Calculated properties

With PET-MAD-S 1.6 (machine-learned potential), we obtain for SnGeSi2O8 [Cmm2] a volume of 9.2 Å³ per atom.
With SevenNet-l3i5 (machine-learned potential), we obtain for monoclinic Ag2AuMg3Pd6 [C2/m] (+0.8% equibiaxial strain in (001)) a volume of 16.4 Å³ per atom.
With rigid-ion Morse (force field), we obtain for cubic CaGeO3 perovskite [Pm-3m] a volume of 10.5 Å³ per atom. In the lab, CaGeO3 (Pnma) shows a volume of 10.32 Å³/atom (diffraction).
With PET-OMat-S (machine-learned potential), we obtain for monoclinic P4V [C2/c] a volume of 15.8 Å³ per atom.
With PBEsol, we obtain for Ba3Hf2O7 [I4/mmm] (+0.75% biaxial strain in the (100) plane) a volume of 15.7 Å³ per atom.
Calculations on IrSCl [P3m1] with HSE06+D3 yield a volume of 19.7 Å³ per atom.
Calculations on monoclinic Al2In [C2/m] with HSE06 (remark: doubtful: it relaxed to a cell whose proportions differ from the given one's by over 8%) yield a volume of 19.9 Å³ per atom.
Calculations on rocksalt InP [Fm-3m] with r2SCAN yield a volume of 20.8 Å³ per atom. In experiments on InP (F-43m), the volume is 25.27 Å³/atom (diffraction).
Calculations on MgAgPtZn [F-43m] with PBEsol yield a volume of 15.3 Å³ per atom.
Calculations on MgAl8 [I4/mmm] with PET-OMat-S (machine-learned potential) yield a volume of 17.1 Å³ per atom.
Calculations on α-GeTe [R3m] (-0.5% biaxial strain in the (0001) plane) with mBEEF yield a volume of 26.2 Å³ per atom. In the lab, unstrained GeTe (Fm-3m) shows a volume of 26.81 Å³/atom (diffraction).
Calculations on tetragonal CoZr5 [P4/mmm] with HSE06 yield a volume of 20.7 Å³ per atom.
With r2SCAN, we obtain for SrScGa [P4/nmm] a volume of 28.7 Å³ per atom.
With r2SCAN+SOC, we obtain for cubic AuCu4Hf [F-43m] a volume of 13.6 Å³ per atom.
Calculations on tetragonal N2SrTi [P4/nmm] with PBEsol yield a volume of 14.2 Å³ per atom.
With SevenNet-l3i5 (machine-learned potential), we obtain for orthorhombic CuS3Sr2 [Immm] a volume of 24.1 Å³ per atom.